Computed values

formula	space group	case	experiment	method	remark	result
chalcopyrite GaAgTe2	-	-0.75% uniaxial strain along [110]	unstrained GaAgTe2 (I-42d): band gap = 1.15 eV	r2SCAN meta-GGA	-	calculated Eg^dir 0.749 eV
NiMoFe2Ta2	#12	-	-	DFT (PBEsol)	-	DOS within ~0.4 eV of EF 1.025 states/eV per atom; spin polarisation near the Fermi level 3.12 %; Hill shear modulus 109.9 GPa; aggregate Young's modulus Y (VRH) 288.2 GPa; frequency of the highest optical mode at Γ in the computed cell 352.3 cm^-1; maximum site-projected spin moment 0.541 Bohr magnetons
Hg3K3Rb3Te2Se	#44	at 3 GPa	-	HSE06 hybrid DFT	-	calculated bandgap energy 2.6 eV
AlCuMo3Nb3	#25	-	-	r2SCAN meta-GGA	doubtful	bulk resistivity at room temperature 126 uOhm cm